Formula & Space group & Case & Functional & Remark & Result & experiment \\
\hline
Ni$_2$OS & P3m1 & - & PBEsol & - & crystal density 5.503 g cm⁻³; average nearest-neighbor distance ⟨d$_{NN}$⟩ 1.964 Å; cell parameter a 3.271 Å; lattice parameter c 5.387 Å; mean distance between the nickel site and the 4 closest atoms 2.027 Å & - \\
AgBi$_4$Co & P2$_1$/c & - & SevenNet-l3i5 (machine-learned potential) & - & volume 25.8 Å³ per atom & - \\
CdCl2-type Cl$_2$Ni & R$\bar{3}$m & (0001)-plane biaxial strain: -2% & rev-vdW-DF2 & without LO-TO splitting & highest optical phonon frequency at Γ 264 1/cm & - \\
MoN$_2$Ti & P$\bar{3}$m1 & with the lattice vectors of HfMoN$_2$ & PBEsol & - & average electron speed at the Fermi level 3.420 10⁵ m/s & - \\
Co$_2$Fe$_6$Ni$_3$Pt & Pm & (001)-plane biaxial strain: +2.4% & EAM (force field) & - & strain energy per atom -1.877 meV per atom; ⟨σ$_∥$⟩ (tension positive) -2.139 GPa & - \\
h-HfPRu & - & (11$\bar{2}$0)-plane biaxial strain: -2% & PET-MAD-S 1.6 (machine-learned potential) & - & volume 14.6 Å³ per atom & - \\
ordered AlP$_{0.75}$As$_{0.25}$ & Cm & (001)-plane biaxial strain: +3.6% & PBE & without LO-TO splitting & highest optical phonon frequency at Γ 400 1/cm & - \\
Pb2ScNbO6 & Pmm2 & - & HSE06 & - & computed minimum direct energy gap 3.418 eV & Pb2ScNbO6 (alloy, Pm-3m): band gap 3.2 eV (optical absorption edge) \\
C$_3$PbSn$_2$ & P3m1 & uniaxially strained by -1% along [0001] & PBEsol & - & strain energy per atom 1.430 meV per atom; stress along the uniaxial loading direction (positive for tension) -2.548 GPa & - \\
ordered Cd$_{0.5}$Zn$_{0.5}$WO$_4$ & P2 & uniaxially strained by +1.2% along [100] & PBEsol & - & strain energy per atom 0.580 meV per atom; stress along the uniaxial loading direction (positive for tension) 1.538 GPa & - \\
I$_2$Pb & - & ultrathin sheet & PBE & - & computed VBM–CBM gap 2.50 eV & - \\
Zr3O & R-3c & - & PBE & - & cell parameter a 5.659 Å; lattice parameter c 15.63 Å; crystal density 6.660 g cm⁻³; average nearest-neighbor distance ⟨d$_{NN}$⟩ 2.274 Å & a = 5.63, c = 15.592 Å (diffraction) \\